Calculated properties

| Crystal | Space group | System | Theory | Remark | Result | observed |
|---|---|---|---|---|---|---|
| MoSiC2 | R3m | under biaxial strain of +2.4% in the (10-10) plane | TPSS | - | DOS near E_F (about ±0.2 eV) 0.410 states/eV per atom; average Fermi velocity 2.940 10⁵ m/s | - |
| chalcopyrite AgGaSe2 | I-42d | +1.6% uniaxial strain along [100] | PBE+D3(BJ) | - | calculated direct gap E_g,dir 0.280 eV | unstrained AgGaSe2 (I-42d): band gap 1.83 eV |
| PtCu5 | P-3m1 | - | PBEsol | - | DOS near E_F (about ±0.2 eV) 0.327 states/eV per atom | - |
| In3GaS4 | I422 | - | PBEsol | - | mean atomic volume 23.0 Å^3/atom | - |
| AuCu3-type YSn3 | - | - | PBEsol | - | unit cell dimension a 4.645 Å; ρ 7.373 g/cc; average nearest-neighbor distance ⟨d_NN⟩ 3.285 Å; distance from yttrium to the closest atom in its first coordination shell 3.285 Å; maximum first-shell bond length around yttrium 3.285 Å | a = 4.667 Å (experimental value quoted from Kawashima et al.) |
| TaInS2 | P63/mmc | - | r2SCAN | - | DOS near E_F (about ±0.2 eV) 0.361 states/eV per atom | - |
| S | R-3m | - | LDA | doubtful: it includes the strain energy of another functional's geometry | ΔE (vs. Pm-3m phase) -4.66 meV atom⁻¹ | - |
| MnS | Cmc21 | uniaxially strained by +1.5% along [100] | LDA | - | largest atomic spin magnetic moment 3.721 Bohr magnetons | unstrained MnS (α, Fm-3m): ordered moment 5 μB (for Mn, low temperature, neutron diffraction) |
| TiSiO4 | Cmmm | - | PBE | - | mean atomic volume 9.4 Å^3/atom | - |
| rhombohedral GeSe | R3m | - | rev-vdW-DF2 | - | mean atomic volume 23.1 Å^3/atom | GeSe (Pnma): volume 22.91 Å³/atom (diffraction) |
| VNbC | P3m1 | - | PET-OMat-S (machine-learned potential) | - | lowest optical-branch frequency at the BZ center (negative for an imaginary mode) 183.4 cm^-1 | - |
| Pb3S2Se | P-3m1 | - | PBEsol | - | mean atomic volume 26.6 Å^3/atom | - |
| MoCo2Si6 | P-3m1 | at a pressure of 5 GPa | PBE | - | DOS near E_F (about ±0.2 eV) 0.365 states/eV per atom | - |
| Ba2AsVO6 | P4/mmm | - | HSE06 | - | largest atomic spin magnetic moment 0.647 Bohr magnetons | - |
| ordered Sc0.6In0.4N | R-3m | under biaxial strain of +1.5% in the (0001) plane | PBE | - | energy difference ΔE with respect to the unstrained lattice 7.012 meV atom⁻¹; avg. in-plane stress (+ = tension) 6.033 GPa | - |
| CuAu-ordered GaAs0.5Sb0.5 | P-4m2 | under biaxial strain of -2.4% in the (001) plane | PBE0 | - | calculated VBM–CBM gap 1.20 eV | unstrained GaAs0.5Sb0.5 (alloy, F-43m): band gap 0.81 eV |